We ran B3LYP on phosphorus incorporated on the oxygen sublattice (next to 2 Zr) in ordered Zr0.5Ti0.5O2 in Pmc21, no. 26 (doped with 6.25% phosphorus) (remark: doubtful) and found that its theoretical largest spacing between adjacent energy levels near the Fermi level is 2.249 eV. When undoped Zr0.5Ti0.5O2 (alloy, Pbcn) is measured, the band gap is 3.65 eV (diffuse reflectance at room temperature).
When a neutral Be vacancy in BeO in P42/mnm (32-atom cell) is calculated with HSE, the theoretical largest spacing between adjacent energy levels near the Fermi level is 7.516 eV, the theoretical energy gap between occupied and unoccupied states is 0.000 eV, the net magnetic moment of the simulation cell (spin only) is 2 μB and the largest single-site spin moment (m_max) is 0.440 μB. In the lab, undoped BeO (wurtzite, P63mc) shows a band gap of 10.6 eV.
We ran HSE on CrBr3 in R-3 and found that its theoretical largest spacing between adjacent energy levels near the Fermi level is 2.908 eV, its theoretical energy gap between occupied and unoccupied states is 2.908 eV and its largest single-site spin moment (m_max) is 3.067 μB. Experimentally, it has an optical gap of 1.48 eV (1.6 K, photoluminescence) and an ordered moment of 2.83 μB (rhombohedral BiI3 type, for Cr, polarized neutron diffraction).
When Al4TeSe2S in P3m1 (under +0.75% of biaxial strain in the (0001) plane (on the ordered crystal's own axes)) is calculated with B3LYP, the theoretical largest spacing between adjacent energy levels near the Fermi level is 2.105 eV and the theoretical energy gap between occupied and unoccupied states is 2.105 eV.
We ran HSE06@PBE on indium incorporated on the gallium sublattice in ordered Ga0.5Al0.5Sb in P-4m2, no. 115 (1/8 substitution) and found that its theoretical largest spacing between adjacent energy levels near the Fermi level is 1.021 eV and its theoretical energy gap between occupied and unoccupied states is 1.021 eV.
When a neutral In vacancy (site 3 of 4) in In4GaAlAs6 in P1 (24-atom cell) is calculated with PBE+rVV10L, the theoretical largest spacing between adjacent energy levels near the Fermi level is 0.245 eV and the theoretical energy gap between occupied and unoccupied states is 0.000 eV.
We ran HSE06@PBE on ordered Ge1.5Si1.5N4 in R3, no. 146 and found that its theoretical largest spacing between adjacent energy levels near the Fermi level is 4.333 eV and its theoretical energy gap between occupied and unoccupied states is 4.333 eV.
When oxygen incorporated on the nitrogen sublattice (site 1 of 4) in ordered In0.5Al0.5N in Cm, no. 8 (doped with 25% oxygen) is calculated with PBE+D3(BJ), the theoretical largest spacing between adjacent energy levels near the Fermi level is 0.408 eV and the theoretical energy gap between occupied and unoccupied states is 0.000 eV. In the lab, In0.5Al0.5N (alloy, wurtzite, P63mc) shows an optical gap of 2.56 eV (film, sputtered on sapphire, degenerate n-type 10^20-10^21 cm-3, Burstein-Moss shifted).